DFT-PBE run on lutetium oxysulfate (No. 15) finished: calculated energy gap = 5.2 eV
r2SCAN+U+rVV10 run on CoO2 (I-42d) finished: cell volume per atom = 17 Å³/atom [expt.: CoO2 (Cm): volume = 10.12 Å³/atom (diffraction)]
r2SCAN+U run on Cr1 Fe1 O5 P1 (No. 15) finished: cell volume per atom = 11 Å³/atom
r2SCAN+rVV10 run on Cl4 Nb1 O4 Tc1 (No. 38) finished: cell volume per atom = 21 Å³/atom
DFT-r2SCAN run on Ca2 Si3 Tb3 (No. 63) finished: cell volume per atom = 26 Å³/atom
DFT-HSE06 run on Ruddlesden–Popper NaLaTiO4 finished: calculated minimum direct band gap = 4.37 eV
DFT-HSE06 run on Ag2 Br3 K1 (No. 115) finished: calculated energy gap = 3.0 eV
DFT-r2SCAN run on Cu1 Nb3 Re2 Ti2 (No. 123) finished: largest atomic magnetic moment = 0.21 μ_B, magnetization = 0.07 T, spin polarization ratio at the Fermi energy (absolute value) = 10 %, ferromagnetic stabilization energy relative to the lowest competing magnetic order = 1 meV per magnetic atom
r2SCAN+rVV10 run on Ag1 Au1 S1 (No. 70) finished: calculated density = 9.12 g/cm^3, cohesive energy Ec = 3.43 eV per atom [expt.: Ag1 Au1 S1 (petrovskaite): density = 9.44 g/cm³ (X-ray density)]
DFT-r2SCAN run on 1:2 ordered perovskite barium cobalt niobate finished: heat of formation = -3.0 eV per atom
DFT-r2SCAN run on Cr1 P1 S3 (No. 157) finished: transport spin polarization for the optimal current direction = 0.0 %, largest altermagnetic splitting between spin-up and spin-down bands = 0.00 eV, mean altermagnetic band splitting = 0.000 eV, energy of the lowest non-altermagnetic order relative to the lowest altermagnetic order = -50.1 meV per magnetic atom
DFT-r2SCAN run on Co1 F8 Ru1 (No. 2) finished: calculated density = 3.98 g/cm^3, energy relative to competing phases = 36 meV per atom, cohesive energy Ec = 3.79 eV per atom
DFT-r2SCAN run on tungsten trioxide (No. 129) finished: cell volume per atom = 14 Å³/atom [expt.: volume = 13.83 Å³/atom (diffraction)]
DFT-PBE run on SmNi2Sn2 (P21/m) (remark: 4f moments left out) finished: total magnetic moment per atom = 0.0 μB/atom
r2SCAN+U run on Co2 Na1 O4 (No. 2) finished: total magnetic moment per atom = 0.0 μB/atom
DFT-r2SCAN run on Hf3OsPt4In2 (P4/mmm) finished: heat of formation = -0.8 eV per atom
DFT-HSE06 run on F4 Ti1 Tl1 (No. 15) finished: calculated minimum direct band gap = 2.97 eV
DFT-r2SCAN run on N2 O4 Sr1 (No. 1) finished: cell volume per atom = 15 Å³/atom
r2SCAN+U run on CaCoTc2O6 (R3) finished: calculated minimum direct band gap = 1.85 eV
DFT-r2SCAN run on Ba3 Cu2 F4 S2 (No. 139) finished: calculated density = 5.34 g/cm^3, energy relative to competing phases = 11 meV per atom, cohesive energy Ec = 4.91 eV per atom
DFT-r2SCAN run on Ag2 Ni5 O12 (No. 2) finished: total magnetic moment per atom = 0.1 μB/atom
r2SCAN+rVV10 run on beryllium dinitride (No. 176) finished: calculated density = 2.20 g/cm^3, energy relative to competing phases = 363 meV per atom, cohesive energy Ec = 4.85 eV per atom
DFT-r2SCAN run on V2CoB2 (Immm) finished: bulk modulus B0 = 291 GPa
DFT-r2SCAN run on Cd2 Cu1 Sc1 Te4 (No. 166) finished: cell volume per atom = 34 Å³/atom